| compound | symmetry | theory | remark | volume [Å³/atom] | measured |
|---|---|---|---|---|---|
| NaSmP2S6 | P21/c | MS2 | - | 22 | volume 21.80 Å³/atom (diffraction) |
| orthorhombic LaGaO₃ | - | HSE06+D3 | - | 11 | volume 11.74 Å³/atom (diffraction) |
| beta-PbO₂ | - | optB88-vdW | - | 15 | volume 13.87 Å³/atom (diffraction) |
| Pb4Ga4GeS12 | P-421c | r2SCAN+rVV10 | - | 23 | volume 23.43 Å³/atom (293 K, diffraction) |
| tetragonal Fe₂B | I4/mcm | r2SCAN meta-GGA | - | 9 | volume 9.24 Å³/atom (diffraction) |
| rhombohedral perovskite CsGeCl₃ | - | LAK | - | 33 | - |
| hexagonal Pd2Ge | P-62m | vdW-DF-cx | - | 15 | - |
| Ba₂InSbSe₅ | Cmc2₁ | revPBE | - | 32 | volume 29.56 Å³/atom (153 K, diffraction) |
| UO | Fm-3m | revPBE | - | 15 | volume 14.89 Å³/atom (diffraction) |
| PrLuSe₃ | Cmcm | revPBE | - | 27 | volume 25.67 Å³/atom (193 K, diffraction) |
| gamma-CuI | F-43m | vdW-DF-cx | - | 27 | volume 29.08 Å³/atom (diffraction) |
| DyCuGe | P6₃mc | optB88-vdW | - | 19 | - |
| columbite MgNb₂O₆ | - | PBE0 | - | 11 | volume 11.31 Å³/atom (diffraction) |
| RbC₈ | Fddd | revPBE | - | 14 | - |
| Ba₆SbB₃S₁₂ | P2₁/c | DFT (PBE) | - | 26 | volume 25.59 Å³/atom (293 K, diffraction) |
| siderite (FeCO3) | R-3c | vdW-DF3-opt2 | - | 10 | volume 9.75 Å³/atom (diffraction) |
| rock-salt TiN | - | revTPSS | - | 9 | volume 9.51 Å³/atom (diffraction) |
| trirutile ZnTa₂O₆ | - | B3LYP | - | 12 | ZnTa2O6 (Pbcn): volume 11.32 Å³/atom (diffraction) |
| orthorhombic SnSe | Pnma | DFT (PBEsol) | - | 26 | SnSe (Fm-3m): volume 27.27 Å³/atom (diffraction) |
| B20 CoSi | - | RPBE | - | 11 | - |
| hexagonal Pr₂O₃ | - | PBE0 | - | 16 | Pr2O3 (P321): volume 15.40 Å³/atom (diffraction) |
| K₂Si₂O₅ | Cc | B3LYP | it relaxed far from the starting structure | 16 | volume 15.15 Å³/atom (150 K, diffraction) |
| Ba₅In₄Te₄S₇ | Imm2 | rVV10 | - | 33 | volume 31.43 Å³/atom (293 K, diffraction) |
| Ba5(BO3)3F | Pnma | HSE06 hybrid DFT | - | 16 | volume 16.12 Å³/atom (293 K, diffraction) |
| anti-CdCl2-type Y₂C | - | revPBE | - | 24 | volume 22.71 Å³/atom (diffraction) |
| benitoite-type BaTiSi₃O₉ | - | PBE0 | - | 13 | volume 13.31 Å³/atom (diffraction) |
| marokite (CaMn₂O₄) | - | AM05 | - | 11 | volume 10.82 Å³/atom (20 K, diffraction) |
| calcite-type MgCO₃ | - | HSEsol | - | 9 | volume 9.30 Å³/atom (diffraction) |
| cotunnite-type SnCl2 | Pnma | vdW-DF2 | - | 29 | volume 26.49 Å³/atom (diffraction) |
| schafarzikite (FeSb₂O₄) | - | r2SCAN meta-GGA | - | 16 | volume 15.58 Å³/atom (diffraction) |
| defect chalcopyrite HgGa₂S₄ | - | r2SCAN+D4 | - | 22 | volume 22.21 Å³/atom (diffraction) |
| C14 ZrAl₂ | P6₃/mmc | r2SCAN+rVV10 | - | 17 | - |